- monoclinic C20H12N4S4 (C2/c, #15): r²SCAN+D3(BJ)-ATM volume 11.0 Å³/atom [experimental value: volume = 11.37 Å³/atom (293 K, diffraction)]
- monoclinic Ge3HfNb2Si3 (C2, #5): SevenNet-l3i5 (machine-learned potential) volume 16.0 Å³/atom
- monoclinic AsCaPRb2Sr (Pm, #6), +1.5% uniaxial deformation along [100]: r2SCAN volume 36.5 Å³/atom
- monoclinic HfS4Se4Ti2Zr (C2/m, #12), 3 GPa: rVV10 volume 21.2 Å³/atom
- Ni2CuSn (Fm-3m), +1.5% uniaxial strain along [001]: SevenNet-l3i5 (machine-learned potential) volume 13.3 Å³/atom [experimental value: unstrained Ni2CuSn (Fm-3m): volume = 13.05 Å³/atom (diffraction)]
- monoclinic C10H10Fe (P2_1/c, #14), 1 GPa: PET-OMAD-S+D3(BJ) (machine-learned potential) volume 7.9 Å³/atom
- tetragonal O4Te3U4 (I4/mmm, #139): PBEsol volume 18.9 Å³/atom
- cubic GaIr7 (Fm-3m, #225): PBEsol volume 14.1 Å³/atom
- NbMoN2 (R-3m), at 6 GPa: PBEsol volume 10.0 Å³/atom
- hexagonal manganese(II) selenide (P6_3/mmc, #194): CHGNet 0.3.0 (machine-learned potential) (remark: not the ground state; doubtful: it relaxed to a cell whose proportions differ from the given one's by over 8%) volume 20.0 Å³/atom [experimental value: MnSe (P63mc): volume = 24.70 Å³/atom (diffraction)]
- YTeF (P63/mmc), +2.4% uniaxial strain along [11-20]: HSE06 volume 24.7 Å³/atom
- trigonal AuInNi8Sn2 (P3m1, #156), 4 GPa: PBEsol volume 13.0 Å³/atom
- orthorhombic PbPt6Ta (Amm2, #38), (100) in-plane biaxial strain of +1%: r2SCAN volume 16.6 Å³/atom
- rhombohedral cadmium hafnate (R-3, #148): r2SCAN volume 13.1 Å³/atom
- tetragonal Cu2O2Sr (I4_1/amd, #141), (100) in-plane biaxial strain of -1%: r2SCAN volume 14.5 Å³/atom
- stannite Cu2HgS4Sn: r2SCAN volume 21.3 Å³/atom
- LiMgPtAs (F-43m): PBEsol volume 15.1 Å³/atom
- rhombohedral CdSe3TeZn3 (R3m, #160): GAM volume 28.1 Å³/atom
- tetragonal In2PSb (P-4m2, #115), 1.5 GPa: vdW-DF3-opt2 volume 23.9 Å³/atom
- tetragonal INU (P4/nmm, #129): rVV10 volume 24.5 Å³/atom [experimental value: volume = 24.43 Å³/atom (diffraction)]
- Hf4CO (Cmmm): PBEsol volume 15.5 Å³/atom
- Sc7Ge2Te2 (Imm2): PBEsol volume 21.7 Å³/atom
- orthorhombic B4Cr2Ti (Immm, #71): MACE-MPA-0 (machine-learned potential) volume 8.4 Å³/atom
- hexagonal GaSnTi4 (P-6m2, #187), (0001) in-plane biaxial strain of -0.5%: r2SCAN volume 17.0 Å³/atom